DFT results

Q: What does r2SCAN give for Ba2Ag2AsP (space group P-6m2)?
A: The softest optical mode frequency at q = 0 (negative if unstable) is 67.94 cm⁻¹.

Task: estimate the PBEsol result for CsCdTlCl6 (space group P312) (+1.5% biaxial strain in the (0001) plane, other dimensions held).
Answer: softest optical mode frequency at q = 0 (negative if unstable) 40.11 cm⁻¹, ε∞ (isotropic average) 2.946 and long-wavelength refractive index n∞ averaged over polarisation directions 1.716

Q: What does HSE06 give for Au2Ga2P2SbAs (space group P2)?
A: The softest optical mode frequency at q = 0 (negative if unstable) is 42.65 cm⁻¹.

Task: estimate the r2SCAN result for LiMgPtBi (space group F-43m).
Answer: softest optical mode frequency at q = 0 (negative if unstable) 74.37 cm⁻¹

Task: estimate the r2SCAN result for Cd4MgHgSe5Te (space group Cm).
Answer: softest optical mode frequency at q = 0 (negative if unstable) 22.12 cm⁻¹

Task: estimate the HSE06 result for MnGa (space group Cmcm) (strained +3.6% in shear between [100] and [010]).
Answer: softest optical mode frequency at q = 0 (negative if unstable) 71.50 cm⁻¹

Q: What does r2SCAN give for CdAl4As4S (space group R3m) (biaxial ε∥ = -1%, (10-10) plane)?
A: The softest optical mode frequency at q = 0 (negative if unstable) is 40.21 cm⁻¹, the ε∞ (isotropic average) is 7.633 and the long-wavelength refractive index n∞ averaged over polarisation directions is 2.763.

Task: estimate the HSE06 result for CsKRb2Mg4As4 (space group I4mm).
Answer: softest optical mode frequency at q = 0 (negative if unstable) 61.32 cm⁻¹

Q: What does Stillinger-Weber (force field) give for Cd4Zn4S7Se (space group P3m1)?
A: The softest optical mode frequency at q = 0 (negative if unstable) is 30.55 cm⁻¹.

Task: estimate the SevenNet-l3i5 (machine-learned potential) result for Mg5NbO6 (space group C2/m).
Answer: softest optical mode frequency at q = 0 (negative if unstable) 158.4 cm⁻¹

Task: estimate the r2SCAN+D3(BJ)-ATM result for CsB2NbO6 (space group R-3m).
Answer: softest optical mode frequency at q = 0 (negative if unstable) 75.44 cm⁻¹, ε∞ (isotropic average) 3.443, long-wavelength refractive index n∞ averaged over polarisation directions 1.855 and signed birefringence (nε − nω) -0.278

Q: What does r2SCAN give for MgBi2O4 (space group C2/m)?
A: The softest optical mode frequency at q = 0 (negative if unstable) is 60.05 cm⁻¹, the ε∞ (isotropic average) is 4.854 and the long-wavelength refractive index n∞ averaged over polarisation directions is 2.203.

Task: estimate the PBEsol result for Li2B2ZrO6 (space group R-3m).
Answer: softest optical mode frequency at q = 0 (negative if unstable) -184.2 cm⁻¹, ε∞ (isotropic average) 3.341, long-wavelength refractive index n∞ averaged over polarisation directions 1.828 and signed birefringence (nε − nω) -0.118

Task: estimate the PBEsol result for CaPtGe (space group Imm2) (at 3 GPa).
Answer: softest optical mode frequency at q = 0 (negative if unstable) 80.73 cm⁻¹

Task: estimate the PBEsol result for NbPd2 (space group Immm).
Answer: softest optical mode frequency at q = 0 (negative if unstable) 137.1 cm⁻¹, λ 0.354 and electron mean free path at 300 K 8.550 nm

Task: estimate the r2SCAN result for sulvanite copper niobium sulfide (space group P-43m).
Answer: softest optical mode frequency at q = 0 (negative if unstable) 87.37 cm⁻¹, average lattice thermal conductivity at 300 K 4.397 W m⁻¹ K⁻¹ and mean κ_lat of the monoisotopic crystal at T = 300 K 4.431 W m⁻¹ K⁻¹
Experimentally, it has a thermal conductivity of 2.71 W/(m K) (polycrystal, 323 K, laser flash).

Task: estimate the r2SCAN result for BaPdLiIn (space group R3m).
Answer: softest optical mode frequency at q = 0 (negative if unstable) 54.10 cm⁻¹

Q: What does r2SCAN give for Ca3AuN (space group Pm-3m) (+2.4% uniaxial strain along [001])?
A: The softest optical mode frequency at q = 0 (negative if unstable) is 64.51 cm⁻¹.

Q: What does PBEsol give for CoNi2Ga3 (space group P4/mmm)?
A: The softest optical mode frequency at q = 0 (negative if unstable) is 107.6 cm⁻¹.

Q: What does PBEsol give for weberite-type La3TaO7 (uniaxially strained by -0.5% along [100])?
A: The softest optical mode frequency at q = 0 (negative if unstable) is -31.53 cm⁻¹, the ε∞ (isotropic average) is 4.916 and the long-wavelength refractive index n∞ averaged over polarisation directions is 2.217.

Task: estimate the PBEsol result for Ga5AlPN5 (space group P3m1).
Answer: softest optical mode frequency at q = 0 (negative if unstable) 57.66 cm⁻¹

Q: What does r2SCAN give for RbMg3ZnPAs2 (space group Pmm2) (using the CsMg3ZnPAs2 cell parameters)?
A: The softest optical mode frequency at q = 0 (negative if unstable) is -28.26 cm⁻¹, the ε∞ (isotropic average) is 6.810 and the long-wavelength refractive index n∞ averaged over polarisation directions is 2.610.

Q: What does rigid-ion Morse (force field) give for BaSr3O4 (space group Pm-3m) (biaxial ε∥ = +2%, (001) plane)?
A: The softest optical mode frequency at q = 0 (negative if unstable) is 76.91 cm⁻¹.

Q: What does HSE06 give for Cd3SnSe4 (space group I-42m) (uniaxially strained by -2% along [100])?
A: The softest optical mode frequency at q = 0 (negative if unstable) is 36.04 cm⁻¹.

Q: What does PBEsol give for BaCa2Pb3S6 (space group C2/m)?
A: The softest optical mode frequency at q = 0 (negative if unstable) is 46.51 cm⁻¹, the ε∞ (isotropic average) is 7.754 and the long-wavelength refractive index n∞ averaged over polarisation directions is 2.785.

Q: What does PBEsol give for Mg2Zn2STe2Se (space group Pm)?
A: The softest optical mode frequency at q = 0 (negative if unstable) is 37.81 cm⁻¹.

Q: What does PET-OMat-S (machine-learned potential) give for Ti3Pt (space group Pm-3n) (+4.5% shear strain between [001] and [110])?
A: The softest optical mode frequency at q = 0 (negative if unstable) is 110.3 cm⁻¹.

Q: What does PET-OMat-S (machine-learned potential) give for Nb5Ru (space group Cmmm)?
A: The softest optical mode frequency at q = 0 (negative if unstable) is 115.6 cm⁻¹.

Task: estimate the PBEsol result for YSc3Al4Si4 (space group Cm).
Answer: softest optical mode frequency at q = 0 (negative if unstable) 141.7 cm⁻¹

Q: What does r2SCAN give for Be3CdZn3Te7 (space group R3m)?
A: The softest optical mode frequency at q = 0 (negative if unstable) is 23.59 cm⁻¹, the average lattice thermal conductivity at 300 K is 8.632 W m⁻¹ K⁻¹, the κL perpendicular to c at 300 K is 10.29 W m⁻¹ K⁻¹, the lattice contribution to the c-axis thermal conductivity at 300 K is 5.307 W m⁻¹ K⁻¹ and the mean κ_lat of the monoisotopic crystal at T = 300 K is 9.096 W m⁻¹ K⁻¹.

Q: What does PET-OMat-S (machine-learned potential) give for InGa3N3As (space group P3m1)?
A: The softest optical mode frequency at q = 0 (negative if unstable) is 59.41 cm⁻¹.

Q: What does r2SCAN give for Ba2MgH6 (space group Fm-3m)?
A: The softest optical mode frequency at q = 0 (negative if unstable) is 93.93 cm⁻¹, the ε∞ (isotropic average) is 4.215, the long-wavelength refractive index n∞ averaged over polarisation directions is 2.053 and the signed birefringence (nε − nω) is 0.000.